Computed values

## Sr$_{2}$AgO$_{2}$F (space group R$\bar{3}$m)
DFT-r2SCAN results
V/N: 19.2 Å3/atom

## LuCoI (space group P$\bar{3}$m1)
r2SCAN+rVV10 results
V/N: 25.2 Å3/atom

## cubic perovskite CsPbI$_{3}$
r2SCAN+rVV10 results
V/N: 49.3 Å3/atom
experiment: CsPbI3 (Pnma): volume 47.46 Å³/atom (295 K, diffraction)

## YCu$_{2}$Zn$_{4}$ (space group I4/mmm)
DFT-r2SCAN results
V/N: 15.1 Å3/atom